First-principles data

PET-OMAD-S+D3(BJ) (machine-learned potential) gives Hg2SSe (P3m1) a lowest zone-centre optic mode frequency (negative when imaginary) of 10.59 cm-1. PBEsol predicts that elpasolite Na2LiAlH6 (uniaxial strain ε = +2% along [110]) has a lowest zone-centre optic mode frequency (negative when imaginary) of -302.5 cm-1, an average ε_∞ of 3.760 and a zero-frequency electronic refractive index (directional average) of 1.939. LDA gives SnGeSeTe (No. 160) a lowest zone-centre optic mode frequency (negative when imaginary) of 70.25 cm-1. PET-OMat-S+D3(BJ) (machine-learned potential) predicts that tetradymite-type Sb2SeTe2 (-1.6% isotropic strain within the (0001) plane) has a lowest zone-centre optic mode frequency (negative when imaginary) of 47.47 cm-1. PET-OMat-S (machine-learned potential) predicts that NiO (P42/mmc) has a lowest zone-centre optic mode frequency (negative when imaginary) of 207.6 cm-1. PBEsol gives zinc-blende BeSe (uniaxial strain ε = +1% along [110]) a lowest zone-centre optic mode frequency (negative when imaginary) of 501.0 cm-1, an average ε_∞ of 6.114 and a zero-frequency electronic refractive index (directional average) of 2.473. Experimentally, unstrained BeSe (F-43m) has an electronic permittivity of 6.1. PET-OMat-S (machine-learned potential) predicts that WCuAl10 (No. 148) has a lowest zone-centre optic mode frequency (negative when imaginary) of 51.14 cm-1. PET-OMat-S (machine-learned potential) gives Ti2V2Si3Ni (Pm) a lowest zone-centre optic mode frequency (negative when imaginary) of 121.6 cm-1. r2SCAN predicts that LiCuS (No. 194) ((0001)-plane biaxial strain: +3%, cell clamped out of plane) has a lowest zone-centre optic mode frequency (negative when imaginary) of 51.51 cm-1. EAM (force field) predicts that Fe2PtPd (No. 123) has a lowest zone-centre optic mode frequency (negative when imaginary) of 113.8 cm-1. Stillinger-Weber (force field) predicts that Cd2STe (No. 156) (+2% isotropic strain within the (0001) plane) has a lowest zone-centre optic mode frequency (negative when imaginary) of 71.60 cm-1. PET-OMAD-S (machine-learned potential) gives fluorite-type LuH2 (Fm-3m) (-0.75% biaxial strain in the (110) plane) a lowest zone-centre optic mode frequency (negative when imaginary) of 1005 cm-1. PET-MAD-S 1.6 (machine-learned potential) gives Ti4AgCu3 (No. 38) a lowest zone-centre optic mode frequency (negative when imaginary) of 89.07 cm-1. PBEsol gives wurtzite MgO (P63mc) a lowest zone-centre optic mode frequency (negative when imaginary) of 191.9 cm-1. PBE gives PbFCl-type ZrOS (-1% isotropic strain within the (001) plane) a lowest zone-centre optic mode frequency (negative when imaginary) of 163.4 cm-1. LDA+SOC predicts that WS2 (No. 194) has a lowest zone-centre optic mode frequency (negative when imaginary) of 28.12 cm-1. PBE gives YSc (No. 187) ((0001)-plane biaxial strain: +2.4%, cell clamped out of plane) a lowest zone-centre optic mode frequency (negative when imaginary) of 112.9 cm-1. SevenNet-0 (machine-learned potential) predicts that Ba3Sn2O7 (No. 139) has a lowest zone-centre optic mode frequency (negative when imaginary) of 65.94 cm-1. PBE gives otavite (CdCO3) (R-3c) a lowest zone-centre optic mode frequency (negative when imaginary) of 94.87 cm-1. PBE gives Ta2S5 (No. 59) (remark: doubtful: it relaxed to a cell whose proportions differ from the given one's by over 8%) a lowest zone-centre optic mode frequency (negative when imaginary) of 26.19 cm-1. PET-OMat-S (machine-learned potential) predicts that CuPdNiIn (No. 216) has a lowest zone-centre optic mode frequency (negative when imaginary) of 126.2 cm-1. PBEsol gives anatase-type SnO2 a lowest zone-centre optic mode frequency (negative when imaginary) of 144.3 cm-1 and an average ε_∞ of 4.183. In the lab, SnO2 (P42/mnm) shows an electronic permittivity of 4.1 (approximate value). PET-MAD-S 1.6 (machine-learned potential) predicts that rhombohedral BiAlO3 (R3c) (at 2.5 GPa) has a lowest zone-centre optic mode frequency (negative when imaginary) of 77.83 cm-1. revPBE predicts that wurtzite CuCl (P63mc) (+1.6% uniaxial strain along [1-100]) has a lowest zone-centre optic mode frequency (negative when imaginary) of 31.55 cm-1.